AlIrBaO6(11-20) (space group P312) (7.6 Å film) was studied in r²SCAN+D3(BJ), where its surface energy equals 0.9 J/m². CuPtMg4(100) (space group I422) (6.4 Å film) was studied in r²SCAN+D3(BJ)-ATM (remark: doubtful), where its density of states within about 0.2 eV of the Fermi level equals 0.380 states/eV per atom. Within DFT-LDA, ZnNi8Si2(001) (space group Immm) (15.8 Å film) (remark: doubtful: it includes the strain energy of another functional's geometry) is found to have a surface energy of 2.8 J/m². Mn substituting for Cu in stannite Cu2CdSnS4 (space group I-42m) (1 in 8) was studied in r²SCAN+rVV10 (remark: doubtful: the moment doesn't fit the electron count, so bands are partly filled on this k-mesh), where its net spin moment of the cell equals 4.526 μB and its largest spin moment on one atom equals 4.244 μB. Within MACE-MPA-0 (machine-learned potential), substitutional Ca on the Ba site (Ca_Ba) (site 2 of 2) in six-layer hexagonal barium ruthenate (1 in 6) is found to have a substitution energy of 0.3 eV. Within r²SCAN+rVV10, Gd2S3-type scandium oxide(100) (8.4 Å film) is found to have a surface energy of 1.0 J/m². Within MACE-MPA-0 (machine-learned potential), BaCu2P2 (space group P4/nmm) (remark: without LO-TO splitting) is found to have a highest zone-center phonon of 236 cm⁻¹. Within PET-MAD-S 1.6 (machine-learned potential), BiSr2F2 (space group I4/mmm) is found to have a volume of 24 Å³ per atom. The (001) surface of Zr2Sn (space group I4/mmm) (14.3 Å film) was studied in WC, where its work function equals 2.9 eV. Within r2SCAN meta-GGA, Ti2ScN3 (space group Immm) is found to have a density of states within about 0.2 eV of the Fermi level of 0.349 states/eV per atom. Substitutional Tl on the Cd site (Tl_Cd) in orthorhombic cadmium diphosphide (1 in 8) was studied in BLYP, where its calculated widest gap near the Fermi level equals 0.836 eV and its calculated gap between filled and empty levels equals 0.000 eV. As measured, undoped CdP2 (P43212) has a band gap of 2.02 eV (single crystal, 293 K). Substitutional Mo on the Ta site (Mo_Ta) in Ti3TaSi2Ge2 (space group Pmm2) (1 in 4) was studied in rev-vdW-DF2, where its density of states within about 0.4 eV of the Fermi level equals 0.582 states/eV per atom.